With r2SCAN meta-GGA, we obtain for Ga2 Se1 Si1 (Aem2, #39) an atomic volume of 23.2 Å^3/atom. Calculations on As4 B1 Ga4 P1 (Imm2, #44) with HSE06 hybrid DFT yield a theoretical lowest direct band-gap energy E<sub>dir</sub> of 0.963 eV. Calculations on Ga2 Ge1 Mg1 N4 (Pmm2, #25) with r2SCAN meta-GGA yield a total-energy difference E − E(ordered I-42m) of 62.06 meV atom⁻¹. Calculations on Ge1 O5 Sc2 (C2/c, #15) (uniaxial strain ε = +2% along [010]) with HSE06 hybrid DFT yield a theoretical electronic band gap of 6.09 eV. With HSE06 hybrid DFT, we obtain for As5 Ga5 In2 Sb2 (R3m, #160) (at 2 GPa) a theoretical lowest direct band-gap energy E<sub>dir</sub> of 0.315 eV. Calculations on ordered Hf<sub>0.5</sub>Zr<sub>0.5</sub>Mo<sub>2</sub>O<sub>8</sub> (C2, #5) with PET-OMAD-S (machine-learned potential) yield an atomic volume of 12.8 Å^3/atom. With PET-OMat-S (machine-learned potential), we obtain for orthorhombic tridymite (SiO<sub>2</sub>) (C222<sub>1</sub>, #20) an atomic volume of 15.6 Å^3/atom. In experiments on it, the volume is 15.08 Å³/atom (diffraction). With HSE06 hybrid DFT, we obtain for Mn1 Se4 Te1 Zn4 (I-4, #82) an atomic volume of 24.8 Å^3/atom. Calculations on TlPbGeO3F (P-6m2) (at 5 GPa) with DFT-LDA yield a theoretical electronic band gap of 1.68 eV. With SevenNet-l3i5 (machine-learned potential), we obtain for C1 Ge2 Mn2 Zr2 (I4/mmm, #139) an atomic volume of 15.0 Å^3/atom. Calculations on Cs1 F6 Ge1 Na1 (P312, #149) with r2SCAN meta-GGA yield a CBM effective mass of 0.63 mₑ. Calculations on Pb2ZnWO6 (Fm-3m) with WC (remark: doubtful: it includes the strain energy of another functional's geometry) yield a ΔE<sub>f</sub> of -1.63 eV/atom. With r2SCAN meta-GGA, we obtain for intermetallic Mg<sub>2</sub>Ni<sub>2</sub>Ga<sub>3</sub> (C2/m, #12) (same cell size and shape as Mg<sub>2</sub>Ir<sub>2</sub>Ga<sub>3</sub>) an average nearest-neighbor distance of 2.536 Å and a mean Ni-site bond distance (CN = 10) of 2.677 Å. Calculations on intermetallic Sc<sub>4</sub>ZrAg (P4/mmm, #123) with r2SCAN+SOC yield a near-Fermi-level density of states (DOS, window half-width ≈ 0.2 eV) of 1.390 states/eV per atom. With ωB97X, we obtain for C1 Cd1 N2 (R-3m, #166) (-2.4% (0001) biaxial strain, out-of-plane dimension fixed) a theoretical lowest direct band-gap energy E<sub>dir</sub> of 8.561 eV. With MACE-MPA-0 (machine-learned potential), we obtain for K2Mg2SbBi (P4mm) an atomic volume of 33.7 Å^3/atom. With B3LYP, we obtain for F6 In1 Sb1 (C2/m, #12) (remark: doubtful: the cell may not be fully relaxed) a theoretical lowest direct band-gap energy E<sub>dir</sub> of 5.226 eV. With r2SCAN+D3(BJ), we obtain for C<sub>14</sub>H<sub>18</sub>Br<sub>2</sub>N<sub>2</sub>Pd (P-1, #2) (at 4 GPa) a unit cell dimension a of 6.678 Å, a b-axis length of 7.480 Å, a lattice parameter c of 7.742 Å, a crystal density of 2.566 g/cc, an average nearest-neighbor distance of 1.226 Å and a minimum first-shell distance around C of 1.079 Å. In experiments on C14H18Br2N2Pd (P-1), a = 7.746, b = 7.879, c = 7.913 Å (single crystal, 100 K, single-crystal X-ray diffraction, on the paper's own axes). Calculations on intermetallic Rh<sub>7</sub>Ni<sub>2</sub> (P-31m, #162) with GGA-PBEsol yield a single-crystal elastic constant C13 of 153.2 GPa, a single-crystal elastic constant C33 of 507.7 GPa, a single-crystal elastic constant C44 of 130.4 GPa, a largest local spin magnetic moment μ<sub>spin</sub> of 0.097 Bohr magnetons, a Poisson's ratio (Voigt–Reuss–Hill average) of 0.278 and a longitudinal sound velocity v<sub>l</sub> (polycrystalline) of 6.267 km/s. Calculations on intermetallic EuNi<sub>2</sub>Ga (P6<sub>3</sub>/mmc, #194) with GGA-PBEsol yield a single-crystal elastic constant C13 of 28.66 GPa, a single-crystal elastic constant C33 of 91.97 GPa, a single-crystal elastic constant C44 of 22.46 GPa, a largest local spin magnetic moment μ<sub>spin</sub> of 6.644 Bohr magnetons, a Poisson's ratio (Voigt–Reuss–Hill average) of 0.284 and a longitudinal sound velocity v<sub>l</sub> (polycrystalline) of 3.890 km/s. With GGA-PBEsol, we obtain for strontium gallium arsenide (SrGa<sub>2</sub>As<sub>2</sub>) (P6<sub>3</sub>/mmc, #194) (same cell size and shape as SrGa<sub>2</sub>P<sub>2</sub>) a single-crystal elastic constant C33 of 134.5 GPa, a single-crystal elastic constant C44 of 44.74 GPa, a Poisson's ratio (Voigt–Reuss–Hill average) of 0.281, a longitudinal sound velocity v<sub>l</sub> (polycrystalline) of 5.010 km/s, a S-wave velocity of the polycrystalline material of 2.766 km/s and a Debye temperature from elastic constants of 328.0 K. Calculations on InAl3N4 (Pm) (+2% biaxial strain in the (001) plane) with r2SCAN meta-GGA yield a strain energy per atom of 10.32 meV atom⁻¹ and a mean in-plane normal stress in the tension-positive convention of 7.091 GPa. With SCAN, we obtain for As1 C2 Ga1 Mn4 (P-6m2, #187) (at 1.5 GPa) a near-Fermi-level density of states (DOS, window half-width ≈ 0.2 eV) of 0.419 states/eV per atom, an electron spin polarization in an energy window around E<sub>F</sub> of -29.91 % and a largest local spin magnetic moment μ<sub>spin</sub> of 2.412 Bohr magnetons. Calculations on Al1 As1 In4 N4 (R3m, #160) (uniaxial strain ε = +2.4% along [0001]) with SG4 yield an atomic volume of 16.4 Å^3/atom.